Task: estimate the DFT-PBEsol result for rock-salt TaC (Fm-3m) (at 2.5 GPa).
Answer: electronic DOS in a window of about ±0.2 eV centered on the Fermi energy 0.308 states/eV per atom, average Fermi velocity 9.712 10⁵ m/s, Hill-averaged shear modulus G_H 235.3 GPa, E_VRH 578.8 GPa, single-crystal elastic constant C11 804.9 GPa and single-crystal elastic constant C12 133.6 GPa
In experiments on TaC (B1, Fm-3m) at ambient pressure, the shear modulus is 220 GPa (300 K), the C11 is 595 GPa (single crystal, ultrasonics) and the C12 is 150 GPa (single crystal, neutron data). In experiments on TaC (Fm-3m) at ambient pressure, the Young's modulus is 560 GPa.

Task: estimate the DFT-PBEsol result for VPd₂ (No. 71).
Answer: polycrystalline shear wave velocity 2.956 km s⁻¹ and Θ_D (elastic) 410.2 K

Task: estimate the DFT (LDA) result for InAlN₂ (No. 166) (+3.38% shear strain between [1-100] and [0001]).
Answer: strain energy E_s 4.746 meV per atom and shearing stress (τ) 4.405 GPa

Task: estimate the r²SCAN+D3(BJ) result for sphalerite (zinc(II) sulfide).
Answer: cell volume per atom 19.1 A^3/atom
Experimentally, ZnS (F-43m) has a volume of 19.78 Å³/atom (diffraction).